Within r2SCAN, the (10-13) surface of Sr6HfZr2Ge2SiO18 in P-3 is found to have a surface energy σ of 1.39 J/m2.
A neutral Se vacancy in Cu2HgSnSe3S in Cm (Se-rich) was studied in r2SCAN, where its formation energy E_f equals 1.49 eV.
Within r2SCAN, monoclinic Cu₄Sc₅Zr₁₀N₂₀ in C2/m is found to have an average volume per atom of 13.1 Å³/atom.
orthorhombic BaLuCdPSe₂ in Cmcm was studied in r2SCAN+rVV10, where its density equals 6.50 g/cm^3, its energy relative to competing phases equals 57 meV/atom and its E_coh equals 4.45 eV atom⁻¹.
monoclinic Sr₂Ir₃O₈ in C2/m was studied in r2SCAN+rVV10, where its formation energy per atom equals -1.64 eV atom⁻¹.
The (311) facet of orthorhombic Cs₂HfO₃ in Cmcm was studied in r2SCAN+rVV10, where its surface energy σ equals 0.62 J/m2.
BaThRe4Si4C2 in P4/mmm was studied in r2SCAN, where its average volume per atom equals 16.2 Å³/atom.
Within r2SCAN+rVV10, Mg2SiSe4 in Pnma is found to have a formation energy per atom of -1.08 eV atom⁻¹.
The (110) surface of RhCuAl2 in Fm-3m was studied in r2SCAN+rVV10, where its surface energy σ equals 1.71 J/m2.
Within r2SCAN, rhombohedral LiZnSnSbO₆ in R3 is found to have an electronic part of the relative permittivity at the r²SCAN level of 4.05.
Within r2SCAN, Ti20Ga7Sn8 in Cmcm is found to have an average volume per atom of 17.6 Å³/atom.
Within r2SCAN, hexagonal Pr₄Y₃Ni₃ in P6₃mc (remark: 4f levels left out) is found to have a calculated band-gap energy of 0.00 eV.
The (0001) facet of hexagonal YHfB₄ in P6/mmm was studied in r2SCAN, where its vacuum work function equals 3.15 eV.
Within r2SCAN, orthorhombic GaAl₂N₃ in Cmc2₁ is found to have a calculated band-gap energy of 3.99 eV. In the lab, GaAl2N3 (alloy, P63mc) shows a band gap of 4.87 eV (film, optical transmittance and reflectance).
trigonal Ge₃TeSe₂ in P3m1 was studied in HSE06, where its calculated band-gap energy equals 0.65 eV.
Within r2SCAN, the (101̄0) facet of trigonal ScHfBi₂ in P3̄m1 (remark: on (10−10), N next to Hf and Sc, H to Hf) is found to have a r²SCAN barrier height ΔE‡ for dissociating adsorbed NH₃ of 0.93 eV, a transition-state energy E_TS for dissociative adsorption of NH₃ (r²SCAN) of -0.28 eV and an E_FS(NH₃ dissociation, adjacent fragments, r²SCAN) of -1.35 eV.
A neutral Ag vacancy in chalcopyrite AgAlS2 in I-42d was studied in r2SCAN+rVV10, where its total magnetic moment change ΔM upon vacancy formation equals 0.00 Bohr magnetons.
Within r2SCAN, the (201) facet of orthorhombic WPt₃ in Pmmn is found to have a vacuum work function of 5.30 eV.
orthorhombic YThFeCo₃Al₂ in Pmma was studied in r2SCAN (remark: the magnetic order is undecided), where its max. atomic moment equals 2.70 Bohr magnetons, its J_s equals 0.59 T, its spin polarization ratio at the Fermi energy (absolute value) equals 12 % and its energy of the lowest non-ferromagnetic order relative to the ferromagnetic state equals 4 meV per magnetic atom.
Within HSEsol, Cs16Ag7Bi8RhBr48 in I4/m (remark: the magnetic order is undecided) is found to have a magnetization M of 0.03 μB per atom.
Within r2SCAN, orthorhombic NaLi₈Co₁₂Al₁₅ in Cmmm (remark: the magnetic order is undecided) is found to have a max. atomic moment of 0.80 Bohr magnetons, a J_s of 0.00 T, a spin polarization ratio at the Fermi energy (absolute value) of 0.00 % and an energy of the lowest non-ferromagnetic order relative to the ferromagnetic state of -5 meV per magnetic atom.
Within r2SCAN0, triclinic SrSc₇In₇SnF₄₈ in P1 is found to have a magnetization M of 0.00 μB per atom.
SrGa2Br6 in R3 was studied in G0W0@r2SCAN (with r2SCAN's spin-orbit coupling added), where its calculated minimum direct band gap (G0W0+SOC) equals 5.41 eV and its calculated energy difference between the lowest direct and fundamental quasiparticle gaps (G₀W₀ including spin–orbit coupling) equals 0.03 eV.
chalcopyrite AgGaS2 in I-42d was studied in HSE06+D3, where its magnetization M equals 0.00 μB per atom.
Within r2SCAN, CoPd5Te4 in C2 is found to have a magnetization M of 0.00 μB per atom.
Within r2SCAN, hexagonal ThPtGe in P6₃/mmc is found to have an average vacancy-set energy of 1.99 eV.
Within r2SCAN, tetragonal LiMoPd₃ in I4mm is found to have a formation energy per atom of -0.18 eV atom⁻¹.
Within r2SCAN, rhombohedral Sc₄Hf₃TaN₈ in R3̄m is found to have a formation energy per atom of -2.01 eV atom⁻¹.
Within r2SCAN, orthorhombic CsCuHfS₃ in Cmcm is found to have a formation energy per atom of -1.49 eV atom⁻¹.
Within r2SCAN+rVV10, the (101̄3) facet of trigonal Ba₂O in P3̄m1 (remark: perhaps lowered by a distortion) is found to have a surface energy σ of 0.44 J/m2.
Ca15NiO16 in Immm was studied in r2SCAN0 (remark: the magnetic order is undecided), where its magnetization M equals 0.00 μB per atom.
α-sodium ferrite in R3̄m was studied in r2SCAN+U+rVV10, where its density equals 4.38 g/cm^3 and its energy relative to competing phases equals -72 meV/atom. Experimentally, NaFeO2 (phase not stated) has a density of 4.05 g/cm³.